First-principles data

MgZrBi (P4/nmm) by PET-OMAD-S (machine-learned potential) => volume 24.1 A^3/atom
HgZn3S2Se2 (Cmm2) by LDA => volume 21.6 A^3/atom
NaLa2RbTe4 (P2/m) by HSE => volume 38.6 A^3/atom
Na<sub>2</sub>BiIO<sub>6</sub> (Fm-3m) by LDA => volume 14.5 A^3/atom
Al8NP7 (P-4m2), at 6 GPa by GFN1-xTB (tight binding) => volume 18.9 A^3/atom
Ca-Hf-Ti-Pt compound CaHfTiPt<sub>2</sub> (I-4m2) by vdW-DF => volume 22.4 A^3/atom
Te<sub>3</sub>Se<sub>5</sub>O<sub>18</sub> (R3) by rVV10 => volume 13.5 A^3/atom
B2BaMgO5 (C2, monoclinic) by SevenNet-0 (machine-learned potential) => volume 13.7 A^3/atom
ordered In<sub>0.6</sub>Al<sub>0.4</sub>P<sub>0.6</sub>As<sub>0.4</sub> (Imm2), under biaxial strain of -1% in the (001) plane by PET-MAD-S 1.6 (machine-learned potential) => volume 24.3 A^3/atom
Nb-Ti-Mo compound Nb<sub>2</sub>TiMo<sub>4</sub> (R3m) by GGA-PBEsol => volume 15.9 A^3/atom
NbZrCGe (P-6m2) by r²SCAN => volume 15.4 A^3/atom
ordered Mg<sub>0.25</sub>Cd<sub>0.75</sub>O (P-4m2) by r²SCAN => volume 15.2 A^3/atom
beta-PbF<sub>2</sub> by r²SCAN => volume 17.3 A^3/atom [experiment: volume 17.46 Å³/atom (diffraction)]
Ba-Zn-Cu compound BaZnCu<sub>2</sub> (C2/m) by r²SCAN => volume 22.3 A^3/atom
V-Al compound VAl (P2<sub>1</sub>/m) by r²SCAN => volume 14.1 A^3/atom
laitakarite (Bi<sub>4</sub>Se<sub>3</sub>) (R-3m), uniaxial strain ∥ [1-100]: -3% by r2SCAN+D3(BJ)-ATM => volume 30.7 A^3/atom [experiment: unstrained Bi4Se3 (R-3m): volume 30.08 Å³/atom (diffraction)]